Computed values

- C<sub>2</sub>Hf<sub>3</sub>N<sub>2</sub>V (P4mm): GGA-PBEsol computed bandgap 0.00 eV
- Ba2WO5 (Pnma), +3.6% uniaxial strain along [100]: r²SCAN computed bandgap 3.32 eV; vs experiment: unstrained Ba2WO5 (Pnma): band gap = 3.9 eV (powder, UV-vis diffuse reflectance)
- hafnium cobalt germanide HfCoGe<sub>2</sub> (P4/nmm), ε<sub>biax</sub> = +3% in the (110) plane: HSE computed bandgap 0.00 eV
- titanium zirconium carbide Ti<sub>2</sub>ZrC (C2/m): HSE computed bandgap 0.00 eV
- SrPb4SeS4 (Imm2): evGW0@PBEsol computed bandgap 1.34 eV
- intermetallic LiScAuAl (F-43m): r²SCAN computed bandgap 0.51 eV
- AgZnAsO4 (I-4): DD-RSH-CAM computed bandgap 4.83 eV
- Al<sub>4</sub>As<sub>4</sub>MgSe (R3m): M06-SX computed bandgap 2.08 eV
- yttrium bromide YBr<sub>3</sub> (C2/m): r2SCAN+D3(BJ) computed bandgap 4.16 eV
- tin cadmium selenide SnCd<sub>4</sub>Se<sub>5</sub> (I-4), ε<sub>biax</sub> = +1% in the (001) plane: HSE computed bandgap 1.90 eV
- Al2GeS (I-42d), -0.5% biaxial strain in the (110) plane: mBJ computed bandgap 1.77 eV
- intermetallic TiCu<sub>2</sub>Al (P4/mmm): HSE computed bandgap 0.00 eV
- Mg<sub>3</sub>SeTe<sub>3</sub>Zn (Cm), biaxially strained by +1.5% in the (100) plane, cell otherwise fixed: TASK computed bandgap 3.25 eV
- GeSi<sub>5</sub>Sn<sub>2</sub> (P-42m): HSE computed bandgap 0.76 eV
- scandium bismuth oxide ScBiO<sub>3</sub> (Cc), ε<sub>biax</sub> = -1.5% in the (001) plane: GAM computed bandgap 2.78 eV
- intermetallic Sr<sub>2</sub>IrCd (Cm): HISS computed bandgap 0.00 eV
- hexagonal O<sub>3</sub>TiZn, ε<sub>biax</sub> = +2.4% in the (0001) plane: DFT-LDA computed bandgap 2.99 eV; vs experiment: unstrained O3TiZn (R-3): band gap = 3.1 eV
- intermetallic RhAl<sub>5</sub> (I4/mcm): HSE computed bandgap 0.00 eV
- Br<sub>4</sub>I<sub>2</sub>Rb<sub>2</sub>S (C2/m): evGW0@r2SCAN computed bandgap 2.32 eV
- barium manganese sulfide Ba<sub>3</sub>Mn<sub>2</sub>S<sub>6</sub> (I4/mmm): HSE computed bandgap 0.00 eV
- Sn2O3 (C2/m), -2% biaxial strain in the (001) plane: HSE06+D3(BJ) computed bandgap 1.82 eV
- intermetallic TiFeIrGa (F-43m): r²SCAN computed bandgap 0.24 eV
- AlLi<sub>2</sub>S<sub>3</sub>SeY (Pm): evGW0@r2SCAN computed bandgap 2.74 eV
- niobium titanium boride NbTiB<sub>4</sub> (P6/mmm), at the lattice parameters of ZrTiB<sub>4</sub>: HSEsol+SOC computed bandgap 0.00 eV
- copper niobium oxide CuNbO<sub>3</sub> (R-3): LDA+U computed bandgap 1.98 eV; vs experiment: CuNbO3 (monoclinic, C2/m): band gap = 2.0 eV
- RhNiZn2 (P4/mmm): HSE computed bandgap 0.00 eV
- GeSi<sub>7</sub> (R3), at the lattice parameters of SnSi<sub>7</sub>: GFN1-xTB (tight binding) computed bandgap 0.00 eV
- NbW2MoSi8 (Cmmm): r2SCAN+SOC computed bandgap 0.00 eV
- potassium tantalum sulfide K<sub>3</sub>TaS<sub>4</sub> (P-43m): HSE computed bandgap 4.08 eV
- InGaPSb (P3m1), +4.5% shear strain between [0001] and [1-100]: HISS computed bandgap 0.91 eV
- hafnium titanium oxide Hf<sub>3</sub>TiO<sub>8</sub> (Immm), at the lattice parameters of Hf<sub>3</sub>SiO<sub>8</sub>: WC computed bandgap 2.81 eV
- C<sub>5</sub>Si<sub>4</sub>Ti (P3m1): GFN1-xTB (tight binding) computed bandgap 0.56 eV